First-principles data

Calculations on MgZnO2 (P-4m2) (-4.5% biaxial strain in the (001) plane) with MS2 yield a total energy per atom referenced to zero strain of 17.32 meV per atom and a mean in-plane normal stress in the tension-positive convention of -5.654 GPa.
Calculations on Cd2SbI (I-42d) with DFT-PBEsol (remark: doubtful) yield a hole eff. mass (directional harmonic avg.) of 0.593 m_e.
With HISS, we obtain for Ga4BNP4 (R3m) a conduction-band effective mass of 0.23 m_e.
Calculations on Rh (P63/mmc) with DFT-r2SCAN yield a ρλ figure of merit for basal-plane transport of 4.359 10⁻¹⁶ Ω m² and a ρ_0λ along c of 3.447 10⁻¹⁶ Ω m².
With rev-vdW-DF2, we obtain for InTe (R-3m) (-1.6% biaxial strain in the (0001) plane) a mean atomic volume of 35.6 Å³/atom. When unstrained InTe (Fm-3m) is measured, the volume is 29.22 Å³/atom (diffraction).
With DFT-HSE06, we obtain for Cs4TlI4Cl (I4) a unit-cell parameter a of 11.83 Å, a cell parameter along the c axis of 7.776 Å, a mass density of 3.901 g/cm^3, a ⟨d_NN⟩ of 3.455 Å, a distance from thallium to the closest atom in its first coordination shell of 3.008 Å and a longest Tl–neighbour distance in the first coordination sphere of 3.008 Å.
Calculations on TiW2Ir (P42/mmc) with PET-OMat-S (machine-learned potential) yield an E_form of -0.28 eV per atom.
With r2SCAN+rVV10+SOC, we obtain for In2Al2N3Sb (Pmm2) a DOS within ~0.2 eV of E_F of 0.166 states/eV per atom.
Calculations on TlPbBr3 (R3c) with SevenNet-l3i5 (machine-learned potential) yield an E_form of -1.00 eV per atom.
With DFT-HSE06, we obtain for RbK5P2 (P3m1) (-1.5% biaxial strain in the (0001) plane) a computed energy gap of 0.77 eV.
With DFT-PBEsol, we obtain for Cd4AsPAt2 (I-4) a conduction-band effective mass of 0.04 m_e.
Calculations on CdBe2STe2 (C222) with DFT-r2SCAN yield a hole eff. mass (directional harmonic avg.) of 0.331 m_e.
Calculations on BaSrCu2Ga2 (P-3m1) (on the lattice of BaSrPd2Ga2) with DFT-PBEsol yield a DOS within ~0.2 eV of E_F of 0.878 states/eV per atom, a direction-averaged Drude plasma frequency of 4.621 eV, a ħω_p,ab of 5.158 eV, a directionally averaged resistivity–mean free path product of 13.14 10⁻¹⁶ Ω m², a ρλ figure of merit for basal-plane transport of 10.85 10⁻¹⁶ Ω m² and a ρ_0λ along c of 22.77 10⁻¹⁶ Ω m².
With r2SCAN+SOC, we obtain for BaAgSn (P63/mmc) a computed energy gap of 0.00 eV.
Calculations on BeHF (I212121) (-3% biaxial strain in the (100) plane, other dimensions held) with DFT-PBEsol yield a total energy per atom referenced to zero strain of 3.784 meV per atom and a mean in-plane normal stress in the tension-positive convention of -2.001 GPa.
With DFT (LDA), we obtain for YAg4Zn2 (I4/mmm) a computed energy gap of 0.00 eV.